DFT results

Q: What does r2SCAN give for tetragonal Ba2GaFeO4F2 (space group I4/mmm)?
A: The cell volume per atom is 13.1 Å³/atom.

Q: What does rigid-ion Morse (force field) give for monoclinic GeSiO4 (space group P21/c) (ε_[010] = -0.5%, uniaxial)?
A: The cell volume per atom is 8.9 Å³/atom.

Task: estimate the PET-OMat-S (machine-learned potential) result for Ni3SeO6 (space group R3) (+1% biaxial strain in the (10-10) plane) (remark: not the ground state).
Answer: cell volume per atom 10.2 Å³/atom

Q: What does PBEsol give for tetragonal NiPt6Si (space group P4/mmm)?
A: The cell volume per atom is 14.2 Å³/atom.

Task: estimate the PBEsol result for rhombohedral TaW (space group R-3m).
Answer: cell volume per atom 17.1 Å³/atom

Task: estimate the r2SCAN result for orthorhombic TaNbAsP (space group Imm2).
Answer: cell volume per atom 16.7 Å³/atom

Q: What does PBE give for tetragonal AlGaP2 (space group P-4m2) (P-4m2 ordering, 67% unlike pairs)?
A: The cell volume per atom is 21.1 Å³/atom.

Q: What does Tersoff (force field) give for alpha-GaN ((0001) plane strained biaxially by +1%)?
A: The cell volume per atom is 11.5 Å³/atom.
As measured, unstrained GaN (P63mc) has a volume of 11.52 Å³/atom (diffraction).

Task: estimate the PBE result for tetragonal Hg2PbP2 (space group P-4m2).
Answer: cell volume per atom 24.1 Å³/atom

Q: What does PBEsol give for tetragonal Ta2O5 (space group I4/mmm)?
A: The cell volume per atom is 18.9 Å³/atom.
Experimentally, Ta2O5 (Pmmm) has a volume of 12.73 Å³/atom (diffraction).

Q: What does GFN1-xTB (tight binding) give for orthorhombic InB7N8 (space group Amm2) (under an applied pressure of 4 GPa)?
A: The cell volume per atom is 9.3 Å³/atom.

Q: What does MS2 give for rhombohedral MnS (space group R-3m)?
A: The cell volume per atom is 16.9 Å³/atom.
In experiments on MnS (F-43m), the volume is 21.95 Å³/atom (diffraction).

Q: What does GFN1-xTB (tight binding) give for fcc Pt?
A: The cell volume per atom is 17.3 Å³/atom.
In experiments on Pt (Fm-3m), the volume is 15.08 Å³/atom (diffraction).

Task: estimate the PET-OMat-S (machine-learned potential) result for orthorhombic TiTaSi4 (space group F222).
Answer: cell volume per atom 14.4 Å³/atom

Task: estimate the PBEsol result for trigonal Ti4V2CN (space group P-3m1).
Answer: cell volume per atom 12.7 Å³/atom

Q: What does WC give for rhombohedral PbGe9 (space group R3m)?
A: The cell volume per atom is 25.2 Å³/atom.

Task: estimate the MACE-MPA-0 (machine-learned potential) result for hexagonal TiTa8AlC6 (space group P-6m2) ((0001) plane strained biaxially by -1.2%).
Answer: cell volume per atom 12.7 Å³/atom

Q: What does PBEsol give for trigonal Y2CaSe4 (space group P3m1) (under an applied pressure of 1.5 GPa)?
A: The cell volume per atom is 33.1 Å³/atom.

Task: estimate the PBEsol result for monoclinic Sc5In2N7 (space group C2/m) ((001) plane strained biaxially by -2.25%).
Answer: cell volume per atom 11.2 Å³/atom

Q: What does PBE give for Zr2AlC MAX phase (space group P63/mmc) (under an applied pressure of 3 GPa)?
A: The cell volume per atom is 17.0 Å³/atom.

Task: estimate the LDA result for orthorhombic AsN (space group Cmc21).
Answer: cell volume per atom 13.5 Å³/atom

Q: What does PBE give for NaBiHf2O6 (space group P4mm)?
A: The cell volume per atom is 14.3 Å³/atom.

Task: estimate the PET-OMAD-S (machine-learned potential) result for orthorhombic Ga5P2Bi3 (space group Imm2) ((100) plane strained biaxially by -4.5%).
Answer: cell volume per atom 25.0 Å³/atom

Task: estimate the LDA result for L12 Pt3Ag (space group Pm-3m) ((110) plane strained biaxially by +0.5%).
Answer: cell volume per atom 15.1 Å³/atom
Experiment gives unstrained Pt3Ag (Pm-3m) a volume of 14.83 Å³/atom (diffraction).